First-principles data

- Ba<sub>8</sub>Br<sub>3</sub>INa<sub>4</sub>O<sub>24</sub> [Pm-3m, #221]: r2SCAN meta-GGA volume 14 Å^3/atom
- O<sub>3</sub>Rh<sub>4</sub> [R-3m, #166]: r2SCAN meta-GGA volume 12 Å^3/atom
- MgSn5N4 [Pmm2]: r2SCAN+rVV10 volume 23 Å^3/atom
- NiO<sub>2</sub>Zn [I4<sub>1</sub>/amd, #141]: HSE06 hybrid DFT volume 9 Å^3/atom
- ScP [P63/mmc]: r2SCAN+rVV10 volume 19 Å^3/atom; vs experiment: ScP (Fm-3m): volume 18.74 Å³/atom (diffraction)
- CrCuF<sub>6</sub>Sr [P2<sub>1</sub>, #4]: r2SCAN+U volume 13 Å^3/atom
- Mn<sub>3</sub>P<sub>4</sub>RuTi [Cmcm, #63]: r2SCAN+rVV10 volume 14 Å^3/atom
- CuHgO<sub>2</sub> [I4<sub>1</sub>/a, #88]: r2SCAN meta-GGA volume 13 Å^3/atom
- Fe<sub>3</sub>Mn<sub>12</sub>NaNiO<sub>36</sub>W<sub>6</sub> [P1, #1]: r2SCAN+U volume 11 Å^3/atom
- CFe<sub>3</sub>Mn [Pm-3m, #221]: r2SCAN meta-GGA volume 11 Å^3/atom
- antimony(III) oxide [P2<sub>1</sub>/m, #11], no spin: r2SCAN+rVV10 volume 20 Å^3/atom; vs experiment: Sb2O3 (Fd-3m): volume 17.10 Å³/atom (diffraction)
- Br<sub>5</sub>Ga<sub>3</sub> [Cm, #8]: r2SCAN+rVV10 volume 31 Å^3/atom
- VMoO5F [Pm]: r2SCAN+rVV10 volume 12 Å^3/atom
- CuLiO<sub>2</sub>Sr [Cm, #8], no spin: r2SCAN meta-GGA volume 15 Å^3/atom
- Ba<sub>2</sub>F<sub>7</sub>In [P2<sub>1</sub>/c, #14]: r2SCAN meta-GGA volume 16 Å^3/atom
- F<sub>7</sub>MoSe [P-1, #2]: r2SCAN+U+rVV10 volume 15 Å^3/atom
- As<sub>2</sub>Ba<sub>2</sub>Mn<sub>2</sub>Te<sub>3</sub>Zn<sub>2</sub> [I-4m2, #119]: HSE06 hybrid DFT volume 28 Å^3/atom
- As<sub>2</sub>O<sub>5</sub>PtSr [C2/c, #15]: r2SCAN+rVV10 volume 15 Å^3/atom
- O<sub>8</sub>Ti<sub>3</sub>Zn<sub>2</sub> [Cmce, #64]: r2SCAN meta-GGA volume 11 Å^3/atom
- AlCu<sub>2</sub>Ti [Fm-3m, #225]: r2SCAN meta-GGA volume 13 Å^3/atom; vs experiment: volume 13.66 Å³/atom (diffraction)
- NNi<sub>3</sub>Sn [Pm-3m, #221]: r2SCAN meta-GGA volume 12 Å^3/atom
- K5Ag4TbAu4F32 [P4]: r2SCAN meta-GGA volume 16 Å^3/atom
- AgO<sub>6</sub>PSc<sub>2</sub> [P2/m, #10]: r2SCAN+rVV10 volume 12 Å^3/atom
- CuBS2 [I-42d]: r2SCAN meta-GGA volume 14 Å^3/atom
- FeO<sub>5</sub>PdSb [P-1, #2]: r2SCAN+U+rVV10 volume 12 Å^3/atom
- zirconium oxynitrate [Pnma, #62]: r2SCAN+rVV10 volume 13 Å^3/atom
- S<sub>3</sub>Sn [P2<sub>1</sub>/m, #11]: r2SCAN+rVV10 volume 31 Å^3/atom
- O<sub>6</sub>Ru<sub>2</sub>V [P2<sub>1</sub>/c, #14]: r2SCAN+U volume 10 Å^3/atom
- MgCrN2 [R-3m]: DFT (PBEsol) volume 9 Å^3/atom
- SrSi8 [P-3m1]: r2SCAN meta-GGA volume 21 Å^3/atom
- nickel molybdate [I4<sub>1</sub>md, #109]: r2SCAN+U volume 11 Å^3/atom
- MoC [P42mc]: r2SCAN meta-GGA volume 10 Å^3/atom